Computed values

VNbCrN₃ (space group P6̄2c, #190); revPBE; N(E) within ~0.4 eV of EF 0.374 states/eV per atom; DOS spin polarization near EF 49.37 %; largest single-site spin moment (m_max) 1.605 μB
Sr3CaSe4 (space group Cmmm), -1.6% biaxial strain in the (001) plane; PET-OMAD-S+D3(BJ) (machine-learned potential); strain energy 4.432 meV/atom; half-trace of the in-plane stress tensor (compression negative) -1.657 GPa
ordered Sn₀.₂Si₀.₈C (space group R3m, #160), P = 9 GPa; PET-MAD-S 1.6 (machine-learned potential); volume per atom 11 Å^3/atom
SrBa₂Si₆N₂O₁₂ (space group P3, #143); r²SCAN; conduction-band effective mass 0.51 m0
4H-SiC (space group P63mc), started as P63mc (form 1); GGA-PBEsol; a-axis lattice constant 3.080 Å; lattice constant c 10.08 Å; calculated density 3.216 g cm⁻³; mean NN distance 1.886 Å; min. NN distance for Si 1.884 Å [measured: a = 3.08 Å (4H, may contain about 1 at% Al, X-ray diffraction), density = 3.2 g/cm³ (4-layer polytype, ceramic, sintered, mixed 4H/6H, powder with 1.69 wt% O)]
BiSbSe₃ (space group Pnma, #62), ε_[010] = -1%, uniaxial; HSE06@PBE; calculated minimum vertical band gap 1.252 eV
ordered MgSe₀.₂₅Te₀.₇₅ (space group P3m1, #156), (0001)-plane biaxial strain: +0.75%; GGA-PBE; strain energy 0.693 meV/atom; half-trace of the in-plane stress tensor (compression negative) 0.453 GPa
calcite-type InBO₃, (0001)-plane biaxial strain: -1.5%; GGA-PBEsol; volume per atom 10 Å^3/atom [measured: unstrained InBO3 (R-3c): volume = 10.36 Å³/atom (296 K, diffraction)]